Simulation summary

Q: What does r²SCAN give for the (110) surface of FrRbMnF6 in F-43m (6.3 Å film)?
A: The surface energy is 0.14 J/m2.

Q: What does PBEsol give for Fe4PtNi in Pmmm?
A: The volume is 12.0 Å³/atom.

Task: estimate the BEEF-vdW result for a (100)-oriented surface of NaMg2InSe4 in I-42m (d_slab = 9.4 Å).
Answer: electron affinity 4.43 eV

When PdSeO3 (P21/m) is measured, the optical gap is 2.71 eV (nanostructure, 2 layers, UV-vis absorption).
Q: What does DD-RSH-CAM give for PdSeO3 in C2/m?
A: The calculated band gap is 3.88 eV.

Task: estimate the MACE-MPA-0 (machine-learned potential) result for neutral interstitial Sc (Sc_i) in Sc2TiGa9 in P4/mmm (24-atom cell, μ_i = μ_i(pure element)).
Answer: defect formation energy 2.62 eV

Q: What does HSE06 give for a (11-20)-oriented surface of ZrAuCu in P-6m2 (d_slab = 8.9 Å) (remark: doubtful: it includes the strain energy of another functional's geometry)?
A: The surface energy is 1.89 J/m2.

Task: estimate the B3LYP result for neutral O in an interstitial position (O_i) in Zr2SnPtSe8 in P3m1 (periodic cell with 36 atoms).
Answer: calculated widest gap near the Fermi level 0.936 eV and calculated gap between filled and empty levels 0.936 eV

Task: estimate the PBEsol result for neutral antisite Ru on the Al sublattice (RuAl) (8-fold site) in Ru3PtAl4 in R-3m (periodic cell with 32 atoms).
Answer: density of states within about 0.4 eV of the Fermi level 0.475 states/eV per atom

Task: estimate the r2SCAN+SOC result for the (110) surface of K2MnH6 in Fm-3m (5.7 Å film).
Answer: net moment 0.33 μB/atom

Task: estimate the optPBE-vdW result for Pd8CdGa3 in P1 (remark: doubtful: it includes the strain energy of another functional's geometry).
Answer: energy of formation -0.48 eV/atom

Q: What does PBEsol give for antiperovskite Sc3InN in Pm-3m?
A: The density of states within about 0.4 eV of the Fermi level is 0.458 states/eV per atom.

Task: estimate the TM result for YRhNiB2C in I-4m2.
Answer: density of states within about 0.2 eV of the Fermi level 0.206 states/eV per atom

Q: What does HSE06 give for a (11-20)-oriented surface of SrHOI in P6_3mc (d_slab = 10.5 Å)?
A: The calculated band gap is 4.70 eV.

Q: What does PET-MAD-S 1.6 (machine-learned potential) give for the (001) surface of FeSi2 in P4/mmm (10.2 Å film)?
A: The surface energy is 1.93 J/m2.

Q: What does PBEsol give for a neutral W vacancy (next to 8 Ta) in Ta4W3 in I4/mmm (35-atom cell)?
A: The density of states within about 0.4 eV of the Fermi level is 0.831 states/eV per atom.

Task: estimate the HSE06 result for a Ga-for-B substitution (GaB) in InAl2BP4 in C2 (substituted fraction x = 1/6).
Answer: calculated widest gap near the Fermi level 1.345 eV and calculated gap between filled and empty levels 1.345 eV